Calculated properties

PBEsol predicts that GaNiPt2 (#123) (+2.25% shear strain between [001] and [100]) has a net magnetic moment μ of 0.1 Bohr magnetons per atom. r2SCAN gives AlGaBiAs3 (#20) an atomic volume of 27 A^3/atom. HSE06 predicts that Ag5La (#191) has a near-Fermi-level density of states (DOS, window half-width ≈ 0.2 eV) of 0.523 states/eV per atom, a Hill shear modulus of 24.26 GPa, a Hill-averaged Young's modulus of 65.56 GPa, a c11 of 103.2 GPa, a c12 of 54.43 GPa and a c13 of 56.58 GPa. r2SCAN predicts that Ta2Sr2O7 (#63) (at 15 GPa) (remark: without LO-TO splitting) has a maximum zone-center phonon frequency (no LO-TO splitting) of 963 cm-1. PBEsol gives NiAs-type TiSe (P63/mmc) (-2% biaxial strain in the (11-20) plane) an atomic volume of 16 A^3/atom. Experimentally, unstrained TiSe (P63/mmc) has a volume of 17.06 Å³/atom (diffraction). LDA (VWN) predicts that Al2InP3 (#156) has a calculated E_g (direct) of 1.697 eV. r2SCAN predicts that BaYF5 (P4/mmm) (-2.25% biaxial strain in the (001) plane, other dimensions held) (remark: without LO-TO splitting) has a maximum zone-center phonon frequency (no LO-TO splitting) of 450 cm-1. EAM (force field) predicts that Pt4Au (C2/m) has a lowest optical phonon frequency at Γ (imaginary shown as negative) of 33.65 cm-1. PET-MAD-S 1.6 (machine-learned potential) predicts that Bi3Y3La3Te2Se (#8) has a Hill shear modulus of 26.51 GPa, a Hill-averaged Young's modulus of 67.99 GPa, a highest Γ-point phonon frequency of the simulation cell of 145.8 cm-1, a LaYBiTe–LaYBiSe mixing energy (R3m endmembers as reference) of 5.217 meV per atom, a ν_H of 0.282 and a longitudinal sound speed in the polycrystalline material of 3.502 km/s. SevenNet-0 (machine-learned potential) predicts that AuZrAsO5 (C2/c) has a lowest optical phonon frequency at Γ (imaginary shown as negative) of -155.5 cm-1. r2SCAN predicts that V2CuO6 (#2) (+1% uniaxial strain along [001], other dimensions held) has a net magnetic moment μ of 0.1 Bohr magnetons per atom. BEEF-vdW predicts that PdNb3 (#123) has an atomic volume of 17 A^3/atom. PBEsol predicts that Ag4BC (P4/mmm) (remark: without LO-TO splitting) has a maximum zone-center phonon frequency (no LO-TO splitting) of 331 cm-1. PBEsol gives Au2SrBa4S7O (#8) (+3% biaxial strain in the (100) plane) an atomic volume of 26 A^3/atom. r2SCAN predicts that InN (-2.4% uniaxial strain along [11-20]) has an atomic volume of 15 A^3/atom. As measured, unstrained InN (P63mc) has a volume of 15.39 Å³/atom (diffraction). PBEsol gives AlInCu2S4 (#121) (-3% uniaxial strain along [001]) an E_strain of 2.919 meV per atom and a uniaxial stress (+ tensile, − compressive) of -1.569 GPa. PBEsol predicts that ScInZr2C4 (Cmmm) has an intrinsic resistivity at 300 K of 33 μΩ-cm. rev-vdW-DF2 gives SnCdAgCuS2Te2 (#5) (remark: without LO-TO splitting) a maximum zone-center phonon frequency (no LO-TO splitting) of 270 cm-1. PBEsol gives villiaumite (NaF) (-3% biaxial strain in the (111) plane) (remark: doubtful) a lowest optical phonon frequency at Γ (imaginary shown as negative) of 267.4 cm-1. PBEsol+D3(BJ) gives wurtzite GaP (P63mc) (+2.4% biaxial strain in the (10-10) plane) an atomic volume of 21 A^3/atom. Experimentally, unstrained GaP (F-43m) has a volume of 20.24 Å³/atom (diffraction). MS-B86bl gives Al3Cd5 (#123) a formation energy from the elements of 0.1 eV per atom. HSE06 predicts that AuCsF6 (#166) (+1% biaxial strain in the (0001) plane) has a calculated E_g (direct) of 4.766 eV. PBEsol predicts that ScLuCsF7 (#38) has a mean clamped-ion dielectric constant of 2.487 and a n_avg (long-wavelength limit, mean over directions) of 1.577. HSE06 gives AlIn4P4Sb (#44) an atomic volume of 26 A^3/atom. vdW-DF3-opt1 predicts that Sc2PBi (P63/mmc) (at 1.5 GPa) has an atomic volume of 21 A^3/atom. r2SCAN gives PbSn2Si (#122) (+2% uniaxial strain along [110]) an average lateral strain of -0.501 %. HSE06+D3 predicts that IBr (#63) has a calculated energy gap of 2.5 eV. PBEsol predicts that AgSiSb (#160) has an atomic volume of 28 A^3/atom. PBEsol predicts that ZnHgCd2Se4 (#82) has a bulk modulus of 55 GPa. LDA predicts that V2ZrC2 (#71) (on the lattice of TiV2C2) has a near-Fermi-level density of states (DOS, window half-width ≈ 0.2 eV) of 0.389 states/eV per atom. PET-MAD-S 1.6 (machine-learned potential) gives TiZr2Al (#123) a bulk modulus of 93 GPa. PET-OMAD-S (machine-learned potential) predicts that half-Heusler SnNiTi has a longitudinal sound speed in the polycrystalline material of 5.410 km/s, a polycrystalline transverse sound velocity of 3.044 km/s and a Debye characteristic temperature from elastic data of 393.3 K. When it is measured, the Debye temperature is 417 K (calorimetric, low-temperature specific heat).